DFT results

Ta8N5 [P4/mmm, #123] | DFT-PBEsol | formation energy -0.98 eV per atom
aluminium arsenide, (1 1 0) face, t_film = 12.2 Å | vdW-DF-C09 (remark: doubtful: it includes the strain energy of another functional's geometry) | surface energy 0.98 J/m²
Li9Bi2Sb [Immm], (001) surface, 7.0 Å film | optB88-vdW | electron affinity 3.88 eV
boron nitride [P-6m2, #187], C_N defect (site 1 of 2), site fraction 1/24 | optB88-vdW | net spin moment of the cell 1 μB | largest spin moment on one atom 0.278 μB
ordered Ta0.5Nb0.5Ru3 [P4/mmm, #123], V_Ru[0] defect (next to 4 Nb and 8 Ru), 32-atom simulation cell, with respect to the elemental phases | BLYP (remark: doubtful: it includes the strain energy of another functional's geometry) | formation energy 0.95 eV
SnWO4 [Cmmm, #65], (1 0 0) face, t_film = 6.8 Å | RPBE | density of states within about 0.2 eV of the Fermi level 0.227 states/eV per atom
In6P3SbAs2 [P31m, #157], S_P defect, site fraction 1/9 | MACE-MPA-0 (machine-learned potential) | substitution energy -0.32 eV
In3Ga2As2Sb3 [Cm], Se substituting for As (next to 3 Ga and 1 In), 1 in 6 | PBE+D3(BJ) (remark: doubtful: it includes the strain energy of another functional's geometry) | substitution energy -0.26 eV
monoclinic gallium sesquioxide, (0 0 1) face, t_film = 5.6 Å | rev-vdW-DF2 | electron affinity 5.49 eV; vs expt.: Ga2O3 (C2/m): electron affinity = 4 eV (approximate)
B4P3N [P-43m, #215] | DFT-PBEsol | electron effective mass 0.44 electron masses
Al5GaN6 [P31m], Cd substituting for Al (site 2 of 2), 20% Cd | DFT-PBEsol | largest spin moment on one atom 0.161 μB
ordered Al0.75In0.25P [P-43m, #215] | DFT-PBEsol | electron effective mass 0.46 electron masses
orthorhombic nickel monogermanide [Pnma, #62], Al_Ge defect, site fraction 1/16 | DFT (LDA) | density of states within about 0.4 eV of the Fermi level 0.336 states/eV per atom
Pt2RbCs3Cl12 [P-4m2, #115] | MACE-MPA-0 (machine-learned potential) | formation energy -1.39 eV per atom
Al2GaN3 [P6_3mc, #186], Si_Ga defect, 12.5% Si-doped | PBE+D3(BJ) | theoretical widest gap near the Fermi level 3.031 eV | theoretical gap between filled and empty levels 0.000 eV; vs expt.: Al2GaN3 (alloy, P63mc): band gap = 4.87 eV (film, optical transmittance and reflectance)
monoclinic zirconium(IV) oxide, (0 0 1) face, t_film = 10.4 Å | DFT (LDA) (remark: doubtful: it includes the strain energy of another functional's geometry) | surface energy 1.84 J/m²; vs expt.: ZrO2 (monoclinic, P21/c): mean surface energy = 3.4 J/m² (surface enthalpy, anhydrous surface, averaged over facets, calorimetry on nanoparticles)
PtIn2 [Fm-3m], (110) surface, 9.0 Å film | PET-OMAD-S (machine-learned potential) | surface energy 0.96 J/m²
Mn3Au3Sn2 [Amm2] | DFT-PBE | density 11.21 g/cm³ | mean distance to the nearest neighbour 2.819 Å | lattice constant a 4.722 Å | lattice constant b 6.400 Å | mean distance from Au to its 12 nearest neighbours 2.978 Å
Al3Co [Pm-3m, #221] | DFT-PBEsol | lattice constant a 3.762 Å
NbSiC2 [Pm, #6], Ta_Nb defect (site 1 of 5), 10% Ta-doped | DFT-PBEsol (remark: doubtful: the cell isn't fully relaxed) | density of states within about 0.4 eV of the Fermi level 0.316 states/eV per atom
AlGa2As3 [P3m1, #156], Te_As defect (next to 4 Ga), site fraction 1/12 | DFT-PBE | lattice constant a 4.119 Å | lattice constant c 10.01 Å | mean distance from the doped site to its 4 nearest neighbours 2.729 Å | change in volume per atom 3.560 %
Ta3CN2 [Amm2, #38], (0 1 0) face, t_film = 13.8 Å | RPBE | density of states within about 0.2 eV of the Fermi level 0.365 states/eV per atom
cubic lanthanum dihydride | DFT-PBEsol | volume 14.6 Å³ per atom; vs expt.: volume = 15.00 Å³/atom (diffraction)
AuMg3 [P6_3/mmc, #194], (0001) face, t_film = 17.1 Å | DFT-PBE | mean distance to the nearest neighbour 2.767 Å | distance between the film's outermost nuclei 15.56 Å | shortest distance between two atoms 2.718 Å
HfZrN2 [Pmmn] | PET-OMAD-S (machine-learned potential) | lowest optical phonon at the zone centre (negative if imaginary) 133.2 cm⁻¹
Al2CdPt [P-3m1, #164], (10-10) face, t_film = 10.7 Å | DFT-PBE | work function 3.82 eV
Ba2N [R-3m], (11-20) surface, 10.1 Å film | r2SCAN+D3(BJ)+SOC (remark: doubtful: it includes the strain energy of another functional's geometry) | surface energy 0.42 J/m²
Nb2CN [P3m1], (11-20) surface, 9.8 Å film | DFT-PBEsol | mean distance to the nearest neighbour 2.009 Å | distance between the film's outermost nuclei 8.230 Å | shortest distance between two atoms 1.965 Å
fluorite cadmium difluoride, (1 1 0) face, t_film = 9.5 Å | DFT-PBEsol | mean distance to the nearest neighbour 2.287 Å | distance between the film's outermost nuclei 7.680 Å | shortest distance between two atoms 2.247 Å
CuPt-ordered InAlP2 [R3m], (11-20) surface, 10.1 Å film | DFT-PBE | surface energy 0.68 J/m²
Ti6ZrHfO16 [Pmmm, #47] | MACE-MPA-0 (machine-learned potential) (remark: doubtful: the cell and its end members may not have kept one structure) | energy of mixing from HfTi3O8 and ZrTi3O8 in the Immm structure 0.316 meV/atom
Au3Na2, slab model of the (100) surface, around 7 Å in thickness | DFT-PBEsol (remark: doubtful) | density of states within about 0.2 eV of the Fermi level 0.380 states/eV per atom